Computed values

| formula | space group | case | functional | remark | result | observed |
|---|---|---|---|---|---|---|
| Ru2PtNi | P3m1 | - | GGA-PBE | - | electronic density of states near the Fermi level (within about 0.2 eV) 1.339 states/eV per atom; mean magnitude of the group velocity on the Fermi surface 3.153 10⁵ m/s; direction-averaged Drude plasma frequency 6.067 eV; unscreened plasma energy in the basal plane 6.398 eV; ρ × λ (directional average) 6.049 10⁻¹⁶ Ω m²; (ρλ)_ab 5.591 10⁻¹⁶ Ω m² | - |
| HfZr2S6 | P-3m1 | - | rev-vdW-DF2 | - | conduction-band effective mass 0.61 m_0 | - |
| TaTi2C2Si | P3m1 | +1.5% shear strain between [1-100] and [11-20] | r²SCAN | doubtful: the average over energy may be far from the value at the Fermi level itself, and can even change the other way | electronic density of states near the Fermi level (within about 0.4 eV) 0.321 states/eV per atom | - |
| Cd2AsBr | P3m1 | +1% biaxial strain in the (0001) plane, other dimensions held | GGA-PBEsol | without LO-TO splitting | highest phonon wavenumber at q = 0 (without LO–TO splitting) 203 cm-1 | - |
| Ba3Ti2SnO9 | Cm | - | MACE-MPA-0 (machine-learned potential) | - | minimum optical phonon frequency ω_min at the Γ point (imaginary modes negative) 59.61 cm-1 | - |
| ordered Ba0.5Sr0.5TiO3 | Pm | +0.8% biaxial strain in the (100) plane | GGA-PBEsol | - | longest Ti–neighbour distance in the first coordination sphere 2.196 Å; strain component in the direction normal to (100) -0.933 % | - |
| AuCuSn8 | C222 | - | MACE-MPA-0 (machine-learned potential) | without LO-TO splitting | highest phonon wavenumber at q = 0 (without LO–TO splitting) 130 cm-1 | - |
| HgSO4 | Pmn2_1 | - | rSCAN | - | calculated band gap 1.88 eV | band gap 4.13 eV (298 K, UV-Vis-NIR transmittance) |
| Cu2NF | P-4m2 | +3% biaxial strain in the (001) plane | PET-OMat-S (machine-learned potential) | - | elastic strain energy 8.245 meV/atom; average in-plane stress (tensile positive) 3.609 GPa | - |
| InGa6As7 | R3m | at 8 GPa | GGA-PBEsol | - | a 3.916 Å; cell length c 67.38 Å; crystallographic density D_x 5.889 g/cm^3; average nearest-neighbor distance 2.384 Å; shortest In–neighbor distance in the first coordination shell 2.491 Å; longest In–neighbour distance in the first coordination sphere 2.538 Å | - |
| Ca3Mn2FeGe6 | Immm | - | GGA-PBE | - | net spin moment 0.34 μB/atom | - |
| SrFCl | P4/nmm | - | GW (G₀W₀@PBE) | - | calculated E_g^dir 8.767 eV | - |